Pb6Sn2Te3SSe4 (Cm) by DFT (LDA) (remark: doubtful: it includes the strain energy of another functional's geometry) → energy of formation -0.48 eV per atom
V4Pt (R-3m) by DFT-PBEsol → energy of formation -0.29 eV per atom
Ta2Ir2Au (P4/mbm) by optB88-vdW (remark: doubtful: it includes the strain energy of another functional's geometry) → energy of formation -0.43 eV per atom
NiAlP (F-43m) by DFT-r2SCAN → energy of formation -0.56 eV per atom
W5Ta4 (I4/mmm) by MACE-MPA-0 (machine-learned potential) → energy of formation -0.08 eV per atom
YNiZn3 (P21/m) by vdW-DF (remark: doubtful: it includes the strain energy of another functional's geometry) → energy of formation -0.33 eV per atom
NbPt2 (Immm) by DFT-PBEsol → energy of formation -0.74 eV per atom
Pd13Si2 (P-1) by MACE-MPA-0 (machine-learned potential) → energy of formation -0.30 eV per atom
CaRuIrSi2 (I-4m2) by DFT-PBEsol → energy of formation -0.87 eV per atom
NiPdSi (P-62m) by OFR2 → energy of formation -0.48 eV per atom
MgHfNiCu (F-43m) by DFT-HSE06 (remark: doubtful: it includes the strain energy of another functional's geometry) → energy of formation -0.20 eV per atom
LiScI4 (C2/m), sheet, 1 layer by MS2 (remark: doubtful: it includes the strain energy of another functional's geometry) → energy of formation -1.44 eV per atom
NiCu5 (P-3m1) by MACE-MPA-0 (machine-learned potential) → energy of formation 0.00 eV per atom
K4PdAs2 (R-3m) by PET-OMAD-S (machine-learned potential) → energy of formation -0.28 eV per atom
BaO6Br2 (C2/c) by optPBE-vdW (remark: doubtful: it includes the strain energy of another functional's geometry) → energy of formation -0.89 eV per atom [experimental value: formation enthalpy = -752.7 kJ/mol (compiled standard thermochemical table)]
LaNi2In (R-3m) by SCAN+rVV10 (remark: doubtful: it includes the strain energy of another functional's geometry) → energy of formation -0.39 eV per atom
Ga3BN2P2 (P3m1) by PET-OMat-S (machine-learned potential) → energy of formation -0.26 eV per atom
CsAuZnTe2 (Cmme) by WC → energy of formation -0.50 eV per atom
Ca2Mg3InZn8 (P-4m2) by MS0 (remark: doubtful: it includes the strain energy of another functional's geometry) → energy of formation -0.20 eV per atom
AgAu3Hg4SeS3 (P1) by DFT-PBEsol → energy of formation -0.08 eV per atom
Rb4Zn2PbSn (Amm2) by DFT-HSE06 (remark: doubtful: it includes the strain energy of another functional's geometry) → energy of formation -0.15 eV per atom
Sc5Ru4Pt (P4/mmm) by DFT-PBEsol → energy of formation -0.68 eV per atom
TiMo2 (I4/mmm) by OFR2 (remark: doubtful: it includes the strain energy of another functional's geometry) → energy of formation -0.15 eV per atom
Ba4SO3 (P-43m) by WC (remark: doubtful: it includes the strain energy of another functional's geometry) → energy of formation -2.28 eV per atom
Mg3Au2InGe3 (Cm) by DFT-PBEsol → energy of formation -0.23 eV per atom
Ca2Al7Ga (C222) by DFT-PBEsol → energy of formation -0.20 eV per atom
Sc4Rh3Cu (P4/mmm) by SevenNet-l3i5 (machine-learned potential) → energy of formation -0.87 eV per atom
Y6SiSe3S2 (C2/m) by DFT-PBEsol → energy of formation -1.85 eV per atom
Ba5CaMg4 (P4/mmm) by r²SCAN+SOC (remark: doubtful: it includes the strain energy of another functional's geometry) → energy of formation -0.03 eV per atom
Sc2SbBi (Pbcm) by PET-OMat-S (machine-learned potential) → energy of formation -0.78 eV per atom
Ir4Ag2Rh (Cmcm) by DFT (LDA) (remark: doubtful: it includes the strain energy of another functional's geometry) → energy of formation 0.28 eV per atom
Fe4PtPd2Ni3 (P4mm) by DFT-r2SCAN → energy of formation -0.09 eV per atom